Within r2SCAN, orthorhombic MgB4 (Pnma, no. 62) is found to have a V/N of 8.9 Å^3/atom. In the lab, MgB4 (Pnma) shows a volume of 9.04 Å³/atom (diffraction).

Within r2SCAN's bands fitted to HSE06's (with spin-orbit coupling), tetragonal ordered Mg0.5Zn0.5SiP2 (I-4, no. 82) is found to have an E_g used (HSE06+SOC) of 2.01 eV.

hexagonal HfMnGe (P-62m, no. 189) was studied in r2SCAN, with independent particles, where its 365 nm k value of the film equals 2.27 and its index of refraction of the film at 365 nm equals 2.78.

Within HSE06, monoclinic Y2W2O9 (P2_1/c, no. 14) is found to have a calculated VBM–CBM gap of 4.73 eV.

cubic Bi12TiO20 (I23, no. 197) was studied in r2SCAN+rVV10, where its mass density equals 9.17 g/cm^3, its formation energy with respect to competing phases equals -6 meV/atom and its atomization energy per atom equals 4.35 eV atom⁻¹. As measured, it has a density of 9.1 g/cm³ (sillenite, single crystal, pycnometry).

B27 TiSi was studied in r2SCAN, where its r2SCAN square-wire resistivity ρ (w = 8 nm, T = 300 K, any SOC correction included) equals 55.3 μΩ cm, its electron momentum relaxation time at 300 K (Drude model) equals 38.9 fs, its phonon-limited resistivity at 77 K from the Ziman formula (r2SCAN, including any spin-orbit correction) equals 1.56 μΩ cm, its r2SCAN plasma frequency equals 2.46 eV, its phonon-limited TCR at 300 K (r2SCAN, including any SOC correction) equals 0.421 % per K and its resistivity anisotropy ρ_max/ρ_min (r2SCAN, with any spin-orbit correction) equals 1.05.

orthorhombic SrBiO2I (Cmcm, no. 63) was studied in r2SCAN+rVV10, where its net magnetization equals 0.00 μB/atom.

tetragonal Al11Se16 (P-4m2, no. 115) was studied in r2SCAN, where its minimum principal-axis plasma energy ħω_p,min equals 2.05 eV, its second-highest principal plasma energy divided by the highest equals 1, its solar-weighted absorptance of a planar surface equals 78 %, its T_vis (daylight, 10 nm thick film) equals 88 %, its −ε′/ε″ (633 nm) equals 0.00 and its R at 633 nm equals 18 %.

Within HSE06, tetragonal ordered In0.75Al0.25P (I-42m, no. 121) (temperature: 300, grain: 20) is found to have a BTE-predicted c-direction phonon thermal conductivity κ_ph at 300 K in HSE06 of 36.72 W/mK.

K10Co4O9 (P1) was studied in r2SCAN+U, where its formation energy per atom equals -1.36 eV atom⁻¹.

Within r2SCAN, Sr2Ga3Sn (Fmmm) is found to have a rigidity modulus of 37 GPa and a Young's modulus (Y) of 89 GPa.

rhombohedral ScTaC (R-3m, no. 166) was studied in r2SCAN, where its V/N equals 15.3 Å^3/atom.

A (001) slab of orthorhombic Dy2Se2S (Pnma, no. 62) was studied in r2SCAN+rVV10, where its surface energy γ equals 0.91 J/m².

monoclinic Zn2Te3O8 (C2/c, no. 15) was studied in TASK, where its calculated E_g^dir − E_g (TASK) equals 0.04 eV.

tetragonal La3Si6N11 (P4bm, no. 100) was studied in HSE06, where its high-frequency dielectric constant equals 4.84, its min. optical phonon freq. (Γ point) equals 78 cm-1 and its frequency of the highest optical mode at the Γ point (LO–TO splitting included) equals 1176 cm-1.

Within r2SCAN, rhombohedral Zr8C4N (R-3m, no. 166) is found to have a compression modulus of 162 GPa.

Within HSE06, Mg2GeO4 (Fd-3m) is found to have a V/N of 10.0 Å^3/atom. As measured, it has a volume of 10.01 Å³/atom (diffraction).

Within r2SCAN, Ce3HfSb5 (P63/mcm) is found to have a mass density of 8.02 g/cm^3, a formation energy with respect to competing phases of -22 meV/atom, an atomization energy per atom of 4.57 eV atom⁻¹ and a DOS at the Fermi level of 0.55 per eV per atom.

Within r2SCAN, a (151) slab of orthorhombic CoPd5 (Cmmm, no. 65) is found to have a work function of 4.84 eV.

elpasolite Cs2NaScF6 (Fm-3m) was studied in HSE06 with independent particles, at long wavelengths, where its static birefringence Δn (HSE06, IPA) equals 0.000 and its static refractive index (HSE06, independent-particle approximation) equals 1.51.

rhombohedral Ni3AlO6 (R3, no. 146) was studied in r2SCAN, harmonic, where its lowest Γ-point optical phonon frequency (r2SCAN, negative if imaginary) equals 199 cm-1, its highest Γ-point phonon frequency without LO-TO splitting (r2SCAN) equals 654 cm-1, its minimum r2SCAN phonon frequency at cell-doubling zone-boundary points (negative if imaginary) equals 107 cm-1 and its upper limit of the r2SCAN phonon spectrum equals 666 cm-1.

rhombohedral CrGeS3 (R-3, no. 148) was studied in r2SCAN+rVV10, where its formation energy per atom equals -0.69 eV atom⁻¹.

The (110) surface of Bi3SiS6 (Cmc21) was studied in r2SCAN+rVV10, where its surface energy γ equals 0.15 J/m².

Within r2SCAN, HfTe4 (P21/m) is found to have a compression modulus of 15 GPa.